Calculated properties

We ran r2SCAN meta-GGA on monoclinic AlInGa2N2As2 in Pm (under biaxial strain of +3% in the (001) plane) and found that its a is 6.090 angstrom, its b-axis lattice constant is 3.776 angstrom, its lattice parameter c is 6.250 angstrom, its density is 5.306 g/cm3, its mean distance to the closest neighbouring atom is 2.140 angstrom and its distance from gallium to the closest atom in its first coordination shell is 1.970 angstrom. When monoclinic AlGa3P2Sb2 in C2 (under biaxial strain of -1% in the (100) plane) is calculated with r2SCAN meta-GGA, the a is 12.96 angstrom, the b-axis lattice constant is 5.747 angstrom, the lattice parameter c is 5.745 angstrom, the density is 4.689 g/cm3, the mean distance to the closest neighbouring atom is 2.439 angstrom and the distance from antimony to the closest atom in its first coordination shell is 2.622 angstrom. We ran r2SCAN meta-GGA on orthorhombic Be2Cd3STe4 in Imm2 (8 GPa) and found that its a is 4.033 angstrom, its b-axis lattice constant is 20.45 angstrom, its lattice parameter c is 5.874 angstrom, its density is 6.155 g/cm3, its mean distance to the closest neighbouring atom is 2.350 angstrom and its distance from cadmium to the closest atom in its first coordination shell is 2.499 angstrom. We ran r2SCAN meta-GGA on cubic TaMn4Ru in F-43m (under biaxial strain of -1% in the (111) plane) and found that its a is 6.605 angstrom, its density is 11.57 g/cm3, its mean distance to the closest neighbouring atom is 2.444 angstrom, its distance from manganese to the closest atom in its first coordination shell is 2.293 angstrom, its largest Mn–ligand distance in the first coordination shell is 2.364 angstrom and its out-of-plane strain normal to (111) is 0.862 %. When VRuPtAu in Pmmm is calculated with r2SCAN meta-GGA (remark: doubtful), the a is 3.813 angstrom, the b-axis lattice constant is 3.869 angstrom, the lattice parameter c is 4.046 angstrom, the density is 15.13 g/cm3 and the mean distance to the closest neighbouring atom is 2.716 angstrom. We ran r2SCAN meta-GGA on rhombohedral Pd2CuSn4 in R-3m (1 GPa) and found that its a is 4.287 angstrom, its lattice parameter c is 27.14 angstrom, its density is 8.664 g/cm3, its mean distance to the closest neighbouring atom is 2.664 angstrom, its distance from tin to the closest atom in its first coordination shell is 2.679 angstrom and its largest Sn–ligand distance in the first coordination shell is 3.430 angstrom. When trigonal silver aluminum sulfide (AgAlS2) in P3m1 (under biaxial strain of -2.4% in the (11-20) plane) is calculated with HSE06 hybrid DFT, the a is 3.473 angstrom, the lattice parameter c is 6.689 angstrom, the density is 4.627 g/cm3, the mean distance to the closest neighbouring atom is 2.363 angstrom, the distance from aluminum to the closest atom in its first coordination shell is 2.336 angstrom and the largest Al–ligand distance in the first coordination shell is 2.478 angstrom. When unstrained AgAlS2 (chalcopyrite, I-42d) is measured, the density is 3.94 g/cm³. When unstrained AgAlS2 (P3m1) is measured, a = 3.5, c = 6.84 Å (diffraction). When orthorhombic Al2PAs in Pmc21 (2 GPa) is calculated with r2SCAN meta-GGA, the a is 3.902 angstrom, the b-axis lattice constant is 6.758 angstrom, the lattice parameter c is 6.416 angstrom, the density is 3.138 g/cm3, the mean distance to the closest neighbouring atom is 2.373 angstrom and the distance from aluminum to the closest atom in its first coordination shell is 2.353 angstrom. When B2NAs in P-4m2 is calculated with r2SCAN meta-GGA, the a is 2.991 angstrom, the lattice parameter c is 4.279 angstrom, the density is 4.795 g/cm3, the mean distance to the closest neighbouring atom is 1.783 angstrom, the distance from boron to the closest atom in its first coordination shell is 1.719 angstrom and the largest B–ligand distance in the first coordination shell is 1.719 angstrom. When orthorhombic InAl2As3 in Pmn21 is calculated with r2SCAN meta-GGA, the a is 4.108 angstrom, the b-axis lattice constant is 12.37 angstrom, the lattice parameter c is 5.802 angstrom, the density is 4.431 g/cm3 and the mean distance to the closest neighbouring atom is 2.479 angstrom. When tetragonal SrNbNO2 in I4cm (uniaxially strained by +0.5% along [110]) is calculated with HSE06 hybrid DFT, the a is 5.574 angstrom, the lattice parameter c is 8.613 angstrom, the density is 5.622 g/cm3, the mean distance to the closest neighbouring atom is 2.039 angstrom, the distance from niobium to the closest atom in its first coordination shell is 1.805 angstrom and the largest Nb–ligand distance in the first coordination shell is 2.028 angstrom. We ran HSE06 hybrid DFT on Cd3HgTe4 in R3m (at 1 GPa) and found that its a is 4.606 angstrom, its lattice parameter c is 45.09 angstrom, its density is 6.305 g/cm3, its mean distance to the closest neighbouring atom is 2.819 angstrom, its distance from cadmium to the closest atom in its first coordination shell is 2.818 angstrom and its largest Cd–ligand distance in the first coordination shell is 2.823 angstrom. When Ba2TiNbO6 in Fm-3m (at 2 GPa) is calculated with r2SCAN meta-GGA, the a is 8.068 angstrom, the density is 6.468 g/cm3, the mean distance to the closest neighbouring atom is 2.180 angstrom, the distance from titanium to the closest atom in its first coordination shell is 2.010 angstrom, the largest Ti–ligand distance in the first coordination shell is 2.010 angstrom and the relative volume change is -1.074 %. When tetragonal Li2NaTaS4 in P-42m is calculated with r2SCAN meta-GGA, the a is 6.084 angstrom, the lattice parameter c is 6.864 angstrom, the density is 2.261 g/cm3, the mean distance to the closest neighbouring atom is 2.407 angstrom, the distance from lithium to the closest atom in its first coordination shell is 2.516 angstrom and the largest Li–ligand distance in the first coordination shell is 2.516 angstrom. When hexagonal BiTeF in P63mc (under biaxial strain of -2% in the (0001) plane) is calculated with r2SCAN meta-GGA, the a is 4.090 angstrom, the lattice parameter c is 11.38 angstrom, the density is 7.162 g/cm3, the mean distance to the closest neighbouring atom is 2.679 angstrom, the distance from bismuth to the closest atom in its first coordination shell is 2.526 angstrom and the largest Bi–ligand distance in the first coordination shell is 2.526 angstrom. When tetragonal Ba3GaO5 in I4/mcm is calculated with r2SCAN meta-GGA, the a is 7.224 angstrom, the lattice parameter c is 11.85 angstrom, the density is 6.030 g/cm3, the mean distance to the closest neighbouring atom is 2.233 angstrom and the mean Ga–neighbor distance (4 nearest neighbors) is 1.847 angstrom. When monoclinic BaSrTiSe4 in P21/m is calculated with HSE06 hybrid DFT, the a is 7.126 angstrom, the b-axis lattice constant is 7.067 angstrom, the lattice parameter c is 8.963 angstrom, the density is 4.558 g/cm3, the mean distance to the closest neighbouring atom is 2.606 angstrom and the angle between the a and c axes of the conventional cell is 108.1 deg. When triclinic Cs2Ag2ZrS3Se in P1 is calculated with DFT (PBEsol), the a is 6.077 angstrom, the b-axis lattice constant is 6.087 angstrom, the lattice parameter c is 7.584 angstrom, the density is 4.832 g/cm3 and the mean distance to the closest neighbouring atom is 2.712 angstrom. When InGaAl2O6 in R-3 (+0.5% uniaxial strain along [0001]) is calculated with r2SCAN meta-GGA, the a is 5.077 angstrom, the lattice parameter c is 14.16 angstrom, the density is 5.271 g/cm3, the mean distance to the closest neighbouring atom is 1.902 angstrom, the distance from aluminum to the closest atom in its first coordination shell is 1.858 angstrom and the largest Al–ligand distance in the first coordination shell is 2.035 angstrom. When monoclinic MnIr5 in P2/m is calculated with r2SCAN meta-GGA, the a is 3.824 angstrom, the b-axis lattice constant is 3.824 angstrom, the lattice parameter c is 6.065 angstrom, the density is 20.05 g/cm3, the mean distance to the closest neighbouring atom is 2.703 angstrom and the mean Mn–neighbor distance (12 nearest neighbors) is 2.707 angstrom. When orthorhombic MoPt2 in Immm is calculated with r2SCAN meta-GGA, the a is 2.760 angstrom, the b-axis lattice constant is 3.955 angstrom, the lattice parameter c is 8.305 angstrom, the density is 17.81 g/cm3, the mean distance to the closest neighbouring atom is 2.729 angstrom and the distance from molybdenum to the closest atom in its first coordination shell is 2.760 angstrom. In experiments on MoPt2 (Immm), a = 2.765, b = 3.938, c = 8.296 Å (diffraction, on the paper's own axes). We ran r2SCAN meta-GGA on cubic Cs2SiH6 in Fm-3m and found that its a is 8.523 angstrom, its density is 3.218 g/cm3, its mean distance to the closest neighbouring atom is 1.929 angstrom and its mean Cs–neighbor distance (12 nearest neighbors) is 3.059 angstrom. We ran r²SCAN+D3(BJ) on monoclinic AuPS2 in Cm and found that its a is 11.52 angstrom, its b-axis lattice constant is 3.585 angstrom, its lattice parameter c is 4.294 angstrom, its density is 5.616 g/cm3, its mean distance to the closest neighbouring atom is 2.086 angstrom and its angle between the a and c axes of the conventional cell is 103.2 deg. When trigonal SnGe5 in P3m1 (1.5 GPa) is calculated with r2SCAN meta-GGA, the a is 4.094 angstrom, the lattice parameter c is 10.05 angstrom, the density is 5.488 g/cm3, the mean distance to the closest neighbouring atom is 2.469 angstrom, the distance from tin to the closest atom in its first coordination shell is 2.560 angstrom and the largest Sn–ligand distance in the first coordination shell is 2.629 angstrom. When trigonal SnSi3Ge4 in P3m1 (0.5 GPa) is calculated with r2SCAN meta-GGA, the a is 4.004 angstrom, the lattice parameter c is 13.22 angstrom, the density is 4.465 g/cm3, the mean distance to the closest neighbouring atom is 2.435 angstrom, the distance from silicon to the closest atom in its first coordination shell is 2.405 angstrom and the largest Si–ligand distance in the first coordination shell is 2.598 angstrom. We ran r2SCAN meta-GGA on YbPt2Si2 in I4/mmm (remark: doubtful) and found that its a is 4.171 angstrom and its lattice parameter c is 9.819 angstrom. We ran r2SCAN meta-GGA on orthorhombic Fr4BiAsSb4 in Fmm2 and found that its a is 10.34 angstrom, its b-axis lattice constant is 11.57 angstrom, its lattice parameter c is 17.17 angstrom, its density is 5.377 g/cm3 and its mean distance to the closest neighbouring atom is 3.232 angstrom. When rhombohedral hafnium dichloride (HfCl2) in R3m is calculated with HSE06+D3, the a is 3.306 angstrom, the lattice parameter c is 19.89 angstrom, the density is 6.601 g/cm3, the mean distance to the closest neighbouring atom is 2.559 angstrom and the mean Hf–neighbor distance (6 nearest neighbors) is 2.559 angstrom. We ran r²SCAN+D3(BJ) on monoclinic Mo2ReS5Te in Cm and found that its a is 17.02 angstrom, its b-axis lattice constant is 3.206 angstrom, its lattice parameter c is 6.588 angstrom, its density is 6.387 g/cm3, its mean distance to the closest neighbouring atom is 2.411 angstrom and its angle between the a and c axes of the conventional cell is 105.5 deg. We ran r2SCAN meta-GGA on rhombohedral Zr2CO in R-3m (uniaxially strained by -0.5% along [0001]) and found that its a is 3.285 angstrom, its lattice parameter c is 16.21 angstrom, its density is 6.920 g/cm3, its mean distance to the closest neighbouring atom is 2.299 angstrom, its distance from carbon to the closest atom in its first coordination shell is 2.268 angstrom and its largest C–ligand distance in the first coordination shell is 2.268 angstrom. When tetragonal SrMgPdGe2 in I-4m2 is calculated with r2SCAN meta-GGA, the a is 4.315 angstrom, the lattice parameter c is 11.17 angstrom, the density is 5.806 g/cm3, the mean distance to the closest neighbouring atom is 2.723 angstrom, the distance from germanium to the closest atom in its first coordination shell is 2.509 angstrom and the largest Ge–ligand distance in the first coordination shell is 2.649 angstrom. When rhombohedral Ga3AlN3P in R3m is calculated with r2SCAN meta-GGA, the a is 6.665 angstrom, the lattice parameter c is 8.229 angstrom, the density is 4.865 g/cm3, the mean distance to the closest neighbouring atom is 1.998 angstrom, the distance from gallium to the closest atom in its first coordination shell is 2.017 angstrom and the largest Ga–ligand distance in the first coordination shell is 2.205 angstrom.